Calculated properties

[r2SCAN meta-GGA] zinc-blende cobalt mononitride: bulk modulus = 198 GPa
[r2SCAN+rVV10] In₂Rb₂O₃ (R32, #155): bulk modulus = 52 GPa
[r2SCAN meta-GGA] Ni₃CoMn₄ (Im-3m, #229): bulk modulus = 172 GPa
[r2SCAN meta-GGA] FeNi8 (C2/m): bulk modulus = 216 GPa
[r2SCAN meta-GGA] ZrNb2WO4(AsO4)4 (P4): bulk modulus = 62 GPa
[r2SCAN+rVV10] Y₂LaCaTe₄ (P4/mmm, #123): bulk modulus = 59 GPa
[r2SCAN+rVV10] InAuCd₂Te₄ (Pmn2₁, #31): bulk modulus = 46 GPa
[r2SCAN+rVV10] Mg7Sn2Sb2 (Fd-3m): bulk modulus = 45 GPa
[r2SCAN+rVV10] MgSb₂ (P2₁/c, #14): bulk modulus = 33 GPa
[r2SCAN+U] AuCo₂CuO₄ (R-3m, #166): bulk modulus = 209 GPa
[r2SCAN meta-GGA] Ni2AlB2 (Cmmm): bulk modulus = 210 GPa
[r2SCAN+rVV10] CdAsP (Pna2₁, #33): bulk modulus = 58 GPa
[DFT-LDA] ScTiH3 (P4/nmm): bulk modulus = 124 GPa
[r2SCAN+rVV10] SnPb₃ (P6₃/m, #176): bulk modulus = 47 GPa
[r2SCAN meta-GGA] CoBe₃Se₄ (I-42m, #121): bulk modulus = 75 GPa
[r2SCAN meta-GGA] Be₃Li₃As₂P (Cmcm, #63): bulk modulus = 54 GPa
[r2SCAN meta-GGA] BaCaAu4 (P6/mmm): bulk modulus = 61 GPa
[r2SCAN+U] Gd2CuO4 (I4/mmm): bulk modulus = 157 GPa
[r2SCAN+rVV10] γ′-gallium(II) selenide: bulk modulus = 32 GPa; vs expt.: GaSe (P-6m2): bulk modulus 35.5 GPa (synchrotron X-ray diffraction in a diamond anvil cell)
[r2SCAN+U] SrMn(CO3)2 (R-3): bulk modulus = 86 GPa
[r2SCAN meta-GGA] Ta₂Ti₃N₄ (P-3m1, #164): bulk modulus = 295 GPa
[r2SCAN meta-GGA] AlCdAsSe (P3m1, #156): bulk modulus = 62 GPa
[DFT (PBEsol)] Si₂C₅ (Pna2₁, #33): bulk modulus = 17 GPa
[r2SCAN+rVV10] CoZnS₂ (P-4m2, #115): bulk modulus = 79 GPa
[r2SCAN meta-GGA] BaZnO₂ (barium zincate) (P3₁21, #152): bulk modulus = 93 GPa
[DFT (PBEsol)] MgNd₂O₃ (Immm, #71): bulk modulus = 135 GPa
[r2SCAN meta-GGA] AlGaZnS₄ (I-4, #82): bulk modulus = 51 GPa
[DFT (PBEsol)] NbHfN (P4/mmm, #123): bulk modulus = 234 GPa
[DFT (PBEsol)] CuTbGeH₂ (P6₃/mmc, #194): bulk modulus = 114 GPa
[r2SCAN+rVV10] V7SbO20 (P1): bulk modulus = 57 GPa
[r2SCAN+U] MnMgSrO₃ (Imm2, #44): bulk modulus = 119 GPa
[r2SCAN meta-GGA] SrPd2Al2 (P4/nmm): bulk modulus = 86 GPa